Formula & Symmetry & Case & Theory & Remark & Result & experiment \\
\hline
ordered Cd0.5Zn0.5HfO3 & R3 & - & DFT (r2SCAN) & - & volume 12.3 A^3/atom & - \\
S4Ta3 & P6_3/m & - & SevenNet-l3i5 (machine-learned potential) & - & compression modulus 92 GPa & - \\
zinc-blende aluminum nitride & - & +1.5% uniaxial strain along [111] & PBE+D4 & - & strain energy Es 3.029 meV/atom; σ (uniaxial, tension positive) 6.328 GPa & - \\
ordered MoS1.5Te0.5 & Imm2 & +0.8% uniaxial strain along [100] & PBE+D3(BJ) & - & computed bandgap 0.35 eV & - \\
Sr2ScTaO6 & Amm2 & - & vdW-DF & - & CBM effective mass 0.47 m0 & - \\
ScAlN2 & P4/mmm & on the lattice of ScGaN2 & PET-OMAD-S (machine-learned potential) & - & elastic tensor component C44 180.2 GPa & - \\
tantalum pentoxide & I4/mmm & at 2.5 GPa & DFT (PBEsol) & - & relative change in volume ΔV/V0 -1.624 % & - \\
dicobalt boride & I4/mcm & - & DFT (PBE) & - & density of states N(E) averaged over approximately EF ± 0.2 eV 1.037 states/eV per atom; spin polarisation near the Fermi level -48.50 %; maximum local spin moment 0.881 Bohr magnetons & ordered moment 0.8 μB (tetragonal CuAl2-type, for Co) \\
ordered Mg0.4Cd0.6Se0.2Te0.8 & R3m & - & DFT (PBE) & - & computed bandgap 0.61 eV & - \\
ThGa12 & Fm-3m & - & PET-OMat-S (machine-learned potential) & - & wavenumber of the lowest-lying optical phonon at the Brillouin zone centre (negative if imaginary) -80.07 1/cm & - \\
BaHfO6RuSr & F-43m & - & DFT (PBE) & - & volume 13.6 A^3/atom & - \\
Ge6SiSn5 & P31m & -1% biaxial strain in the (0001) plane & GFN1-xTB (tight binding) & - & volume 26.9 A^3/atom & - \\
O4PtRh & Pmmm & +2.4% biaxial strain in the (001) plane & DFT (PBEsol) & - & density of states N(E) averaged over approximately EF ± 0.4 eV 0.637 states/eV per atom & - \\
rhodium dioxide & Fm-3m & - & DFT (PBEsol) & - & ρ 7.872 g/cc; ⟨dNN⟩ 2.099 Å; lattice parameter along the a axis 4.846 Å; shortest Rh nearest-neighbor distance 2.099 Å & RhO2 (P42/mnm): density 7.19 g/cm³ \\
CeZr3 & Pm-3m & - & revPBE & - & volume 25.1 A^3/atom & - \\
CoAg & P63/mmc & no spin & DFT (PBE) & - & ΔE vs. the FM-initialized calculation 382.3 meV per Co atom & - \\
3R-MoSSe & R3m & -2% biaxial strain in the (0001) plane & HSE06@PBE & - & computed direct band gap 2.370 eV & - \\
W2NiCuAl4 & P4/mmm & - & DFT (PBE) & - & computed bandgap 0.00 eV & - \\
Au2In3Pd2Sn & Amm2 & -1.2% uniaxial strain along [001] & DFT (LDA) & - & lattice parameter along the a axis 4.278 Å; b-axis length 6.863 Å; unit-cell edge length c 20.55 Å; ρ 11.78 g/cc; ⟨dNN⟩ 2.737 Å; smallest first-neighbour distance of indium 2.732 Å & - \\
BiAsSeTe2 & - & sheet & DFT (LDA) & - & computed direct band gap 0.851 eV & - \\
ordered GeS0.5Se0.25Te0.25 & Pm & Pm order with 67% unlike pairs & rev-vdW-DF2 & - & energy per atom referenced to the Pm-ordered phase with 22% unlike pairs -0.534 meV/atom & - \\
NbO8Si2Y & I-4 & - & SevenNet-l3i5 (machine-learned potential) & - & formation energy -2.80 eV/atom & - \\
dimolybdenum nitride & I4_1/amd & +2% biaxial strain in the (110) plane & DFT (PBE) & - & density of states N(E) averaged over approximately EF ± 0.2 eV 0.721 states/eV per atom; strain energy Es 13.45 meV/atom; ⟨σ∥⟩ (tension positive) 8.927 GPa & - \\
Fe2NiPt & P2/m & - & DFT (PBE) & - & magnetic moment per atom 1.62 μB per atom & - \\
Ba2NbO6Ti & P4/mmm & on the lattice of Sr2TiNbO6 & DFT (PBEsol) & - & density of states N(E) averaged over approximately EF ± 0.2 eV 0.188 states/eV per atom & - \\
Bi2CaPd4Zr & R-3m & +0.5% biaxial strain in the (0001) plane & DFT (PBEsol) & - & lattice parameter along the a axis 4.792 Å; unit-cell edge length c 23.87 Å; ρ 10.23 g/cc; ⟨dNN⟩ 2.781 Å; smallest first-neighbour distance of bismuth 2.801 Å; longest Bi bond length in the first coordination shell 3.459 Å & - \\
Co3Fe2Ni6Pt & Pm & -2% biaxial strain in the (010) plane & DFT (PBEsol) & doubtful & strain energy Es 7.891 meV/atom & - \\
ordered Zr0.5Ti0.5O2 & P-4m2 & at 8 GPa & DFT (PBE) & - & computed bandgap 2.43 eV & Zr0.5Ti0.5O2 (alloy, Pbcn) at ambient pressure: band gap 3.65 eV (diffuse reflectance at room temperature) \\
B3In2P5 & Imm2 & - & DFT (r2SCAN) & - & computed direct band gap 0.589 eV & - \\
MgMn3Na2O8 & R-3m & - & DFT (LDA) & - & maximum local spin moment 2.630 Bohr magnetons & - \\
AlNbO8TaY & P2 & - & DFT (r2SCAN) & - & formation energy -3.30 eV/atom & - \\
cubic LaAlO3 & Pm-3m & +1.5% uniaxial strain along [110] & PBE+D3 & - & volume 11.0 A^3/atom & unstrained LaAlO3 (Pm-3m): volume 11.11 Å³/atom (diffraction) \\